Computed values

BaMo3Se3 (P6_3/m)
functional: HSE06
computed energy gap: 0.0 eV

Sc5SbTe5 (C2/m)
functional: HSE06
computed energy gap: 0.0 eV

Li24Nb7WO32 (Cm)
functional: HSEsol
computed energy gap: 1.6 eV

Mg2TiSn(SO4)6 (R3), start: r²SCAN
functional: GW (G₀W₀@r2SCAN)
computed energy gap: 5.8 eV

CuGa3As2Se2 (P-4m2)
functional: HSE06
computed energy gap: 1.0 eV

CrNiP (Pnma)
functional: r2SCAN
computed energy gap: 0.0 eV

KH2PO4 (P-1)
functional: HSE06
computed energy gap: 7.3 eV
experiment: KH2PO4 (tetragonal paraelectric, I-42d): band gap 7.6 eV

Cd15RhO8Te8 (C2)
functional: HSE06
computed energy gap: 0.3 eV